Calculated properties

ordered BaS<sub>0.2</sub>Se<sub>0.8</sub> (Immm), under uniaxial strain of +1.6% in the [010] direction | r²SCAN | lowest optical phonon at the zone centre (negative if imaginary): 50.08 cm⁻¹ | mean electronic relative permittivity: 4.655 | long-wavelength refractive index (mean over directions): 2.158
Ga<sub>5</sub>N<sub>3</sub>P<sub>2</sub> (R3m) | PET-MAD-S 1.6 (machine-learned potential) | shear modulus (Hill average): 71.13 GPa | Young's modulus (Hill average): 179.7 GPa | elastic constant C11: 219.1 GPa | elastic constant C12: 65.42 GPa | elastic constant C13: 74.05 GPa | elastic constant C33: 283.4 GPa
Ge<sub>4</sub>Hf<sub>4</sub>NiPt<sub>3</sub> (R3m) | GGA-PBEsol | calculated band gap: 0.8 eV
AgAlZr (P-6m2) | MACE-MPA-0 (machine-learned potential) | formation energy: -0.3 eV per atom
Hf4N (Cmmm) | PET-OMat-S (machine-learned potential) | formation energy: -0.7 eV per atom
AlInGa2S4Se2 (P1), +0.8% uniaxial strain along [010] | HSE | lattice constant a: 6.675 Å | lattice constant b: 6.738 Å | lattice constant c: 6.761 Å | density: 3.845 g/cm³ | mean distance to the nearest neighbour: 2.329 Å | shortest distance from Se to its first shell of neighbours: 2.320 Å
CoMo<sub>3</sub> (Immm), under uniaxial strain of -0.5% in the [001] direction | SevenNet-l3i5 (machine-learned potential) (remark: without LO-TO splitting) | highest zone-center phonon: 223 cm⁻¹
NbOsP (F-43m) | GAM | longitudinal speed of sound in a polycrystal: 5.426 km/s | transverse speed of sound in a polycrystal: 2.648 km/s | elastic Debye temperature: 349.5 K
ordered Ga<sub>0.6</sub>Al<sub>0.4</sub>As<sub>0.2</sub>Sb<sub>0.8</sub> (Imm2) | HSE | volume: 28 Å³ per atom
BaGe<sub>2</sub>PtSn (I4mm) | r²SCAN | resistivity times mean free path, ρλ (along c): 22.68 10⁻¹⁶ Ω m²
BaCsN<sub>3</sub>O<sub>6</sub> (R3), fixed CsCaN<sub>3</sub>O<sub>6</sub> cell | GGA-PBEsol | static dielectric constant: 7
Ru2CuAl3 (P4/mmm) | GGA-PBEsol | density of states within about 0.4 eV of the Fermi level: 0.404 states/eV per atom
beta-CuPd, biaxial ε<sub>∥</sub> = -1.5%, (111) plane | HSE (remark: without LO-TO splitting) | highest zone-center phonon: 225 cm⁻¹
rock-salt chromium monocarbide, biaxial ε<sub>∥</sub> = +0.8%, (110) plane | SOGGA | lowest optical phonon at the zone centre (negative if imaginary): 480.2 cm⁻¹
ruthenium dinitride (Pnnm), under uniaxial strain of +3% in the [001] direction | PET-OMAD-S (machine-learned potential) | energy relative to the unstrained cell: 6.851 meV/atom | uniaxial stress, positive in tension: 8.001 GPa
AgLa<sub>2</sub>Y (I-4m2) | HISS | lowest optical phonon at the zone centre (negative if imaginary): -48.35 cm⁻¹
V3Cr2W7 (Immm), +3.6% biaxial strain in the (100) plane | HSE12s | volume: 15 Å³ per atom
AlCuLa (P-62m) | SevenNet-0 (machine-learned potential) | elastic constant C44: 20.20 GPa | Poisson's ratio (Hill average): 0.379 | longitudinal speed of sound in a polycrystal: 3.831 km/s | transverse speed of sound in a polycrystal: 1.692 km/s | elastic Debye temperature: 204.6 K
CHf<sub>3</sub>MoN<sub>3</sub> (Pm-3m) | HSE (remark: without LO-TO splitting) | highest zone-center phonon: 612 cm⁻¹
yttrium orthoaluminate (P6<sub>3</sub>cm) | r²SCAN | mean electronic relative permittivity: 3.537 | long-wavelength refractive index (mean over directions): 1.881 | birefringence (extraordinary less ordinary index): -0.043; vs measured: YAlO3 (Pnma): refractive index 1.97 (mean index), size of the birefringence 0.017 (single crystal, at 589 nm); YAlO3 (orthorhombic distorted perovskite (Pbnm), Pnma): electronic permittivity 3.677 (single crystal, along a, 300 K, spectroscopic ellipsometry)
InLa<sub>2</sub>SbTe<sub>6</sub> (Cm) | HSE06+D3(BJ) (remark: doubtful: it includes the strain energy of another functional's geometry) | formation energy: -0.9 eV per atom
BaCd<sub>2</sub>MgPd<sub>2</sub> (P-3m1) | DFT-LDA | density of states within about 0.2 eV of the Fermi level: 0.437 states/eV per atom
Al<sub>3</sub>NP<sub>2</sub> (Imm2) | AM05 (remark: doubtful: the gap is so narrow that the bands may be inverted) | hole mass (harmonic mean over directions): 0.499 m_e
As<sub>2</sub>Ga<sub>3</sub>P (I-4m2) | HSE | calculated band gap: 1.7 eV